HSE06 run on barium tungsten selenide BaWSe4 [Pnma] finished: calculated E_gap = 1.45 eV
r²SCAN+U run on indium gallium vanadium oxide InGaV2O6 [Pna21] finished: calculated E_gap = 1.51 eV
r²SCAN+U run on iron oxide FeO [I-4m2] finished: calculated E_gap = 0.78 eV
r²SCAN run on intermetallic FeHgSn2 [P-6m2] finished: calculated E_gap = 0.00 eV
r²SCAN+U run on KCo3O4 [P3121] finished: calculated E_gap = 1.48 eV
HSE06 run on spinel ZnIn2O4 [Fd-3m] finished: calculated E_gap = 2.95 eV
r²SCAN run on ScGa3N4 [P3m1] finished: calculated E_gap = 0.00 eV
HSE06 run on NiTcO3 [R-3] finished: calculated E_gap = 3.11 eV
r²SCAN run on BiPtRh2O6 [Cmmm] finished: calculated E_gap = 0.00 eV
r²SCAN+rVV10 run on manganese platinum arsenide Mn5PtAs2 [Pmm2] finished: calculated E_gap = 0.00 eV
r²SCANh run on Sb2O5 [C2/c] finished: calculated E_gap = 2.31 eV [experimental value: Sb2O5 (phase not stated): band gap = 3.0 eV (anodic passive film on the metal)]
r²SCAN run on Co4NiPt3 [I4/mmm] finished: calculated E_gap = 0.00 eV
PBEsol run on titanium manganese aluminum hydride Ti3Mn4AlH [Pmmm] finished: calculated E_gap = 0.00 eV
DD-RSH-CAM with spin-orbit coupling run on MgGeO3 [P63/mmc] finished: calculated E_gap = 5.32 eV [experimental value: MgGeO3 (Pbca): optical gap = 5.68 eV (polycrystal, 295 K, diffuse reflectance)]
HSE06 run on Ba2Sr2MnFeTaWO12 [P-4] finished: calculated E_gap = 0.69 eV
r²SCAN run on scandium tungsten nitride Sc3WN5 [C2/m] finished: calculated E_gap = 1.19 eV